According to MACE-MPA-0 (machine-learned potential), TiNbRu2 (P4/mmm) has a volume of 15 Å³/atom. According to DFT (PBEsol), half-Heusler hafnium nickel tin (F-43m, #216) has a volume of 18 Å³/atom. Experiment gives it a volume of 18.76 Å³/atom (diffraction). At the MACE-MPA-0 (machine-learned potential) level, Zr2TiN3 (P-3m1, #164) shows a volume of 11 Å³/atom. According to DFT (PBEsol), L21 HfCu2Al has a volume of 14 Å³/atom.